crystal, symmetry, case, theory, remark, result, experiment
polar orthorhombic (Pca21) Hf0.5Zr0.5O2 with Ti on 18.8% of the cation sites, -, "stress-free, one quasi-random Hf13Zr13Ti6O64 cell", DFT-LDA, not checked against measurements, a 5.160 Å; unit-cell dimension along the b axis 4.933 Å; cell parameter c 4.966 Å, -
Cr-doped polar orthorhombic HfO2 (Pca2₁) with Cr on 18.8% of cation sites and charge-compensating vacancies on 4.69% of O sites, -, "stress-free, one quasi-random Hf26Cr6O61 cell", DFT (PBEsol), not checked against measurements, a 5.169 Å; unit-cell dimension along the b axis 5.002 Å; cell parameter c 5.022 Å, -
wurtzite AlN co-doped with Ca (8.33% of cation sites) and Ge (8.33% of cation sites), -, "stress-free, one quasi-random Al40Ca4Ge4N48 cell", r2SCAN meta-GGA, not checked against measurements, a 3.161 Å; cell parameter c 5.068 Å, -
Mg-doped polar orthorhombic HfO2 (Pca2₁) with Mg on 3.12% of cation sites and charge-compensating vacancies on 1.56% of O sites, -, "(111) film at -2% biaxial strain, one quasi-random Hf31MgO63 cell", r²SCAN+rVV10, not checked against measurements, a 5.178 Å; unit-cell dimension along the b axis 4.987 Å; cell parameter c 5.022 Å, -
NaCl-type AlN with 4.17% Zn and 2.08% V substitution on the cation sublattice, -, "stress-free, one quasi-random Al45Zn2VN48 cell", DFT (PBEsol), not checked against measurements, a 4.060 Å, -
cadmium-doped wurtzite ZnO (25% of cation sites), -, "(0001) film at +2% biaxial strain, one quasi-random Zn36Cd12O48 cell", r²SCAN+rVV10, not checked against measurements, a 3.386 Å; cell parameter c 5.166 Å, -
layered hexagonal (held flat) GaN with Sc on 8.33% of the cation sites, -, "clamped to the wurtzite phase's (0001) plane at +1% biaxial strain, one quasi-random Ga44Sc4N48 cell", r²SCAN+rVV10, not checked against measurements, a 3.237 Å; cell parameter c 4.912 Å, -
Pt2Mo-type Ni2V, Immm, -, r2SCAN meta-GGA, -, lattice constant a 2.502 Å; length of lattice vector b 3.5327 Å; cell parameter along the c axis 7.534 Å, "a = 2.559, b = 3.549, c = 7.641 Å (diffraction, on the paper's own axes)"